{"formula": "NaCl", "sg": "P42/mnm", "xc": "DFT-r2SCAN", "ΔHf [eV atom⁻¹]": -1.98, "lab value": "NaCl (phase not stated): formation enthalpy -411 kJ/mol, or -2.13 eV/atom (standard enthalpy)"}
{"formula": "MnBeB", "sg": "Cmcm", "xc": "DFT-r2SCAN", "ΔHf [eV atom⁻¹]": -0.27}
{"formula": "Mg2Ni3GaH2", "sg": "P4/mmm", "xc": "DFT-r2SCAN", "net spin moment [μB per atom]": 0.00}
{"formula": "cubic CsSnBr3", "sg": "Pm-3m", "xc": "HSEsol", "net spin moment [μB per atom]": 0.00}
{"formula": "YCoC2", "sg": "Amm2", "xc": "DFT-r2SCAN", "cell volume per atom [Å³ per atom]": 11.9}
{"formula": "SrSn2As2", "sg": "P-3m1", "xc": "DFT-HSE06", "cell volume per atom [Å³ per atom]": 29.7, "lab value": "SrSn2As2 (R3m): volume 27.27 Å³/atom (diffraction)"}
{"formula": "Li4SnS4", "sg": "I-4", "case": "compare: structure", "xc": "PBE against the same structure", "ΔE_PBE relative to the trial's reported lower-energy structure [meV per atom]": 34}
{"formula": "Th3O5S", "sg": "P-3m1", "xc": "r2SCAN+rVV10", "cell volume per atom [Å³ per atom]": 16.9}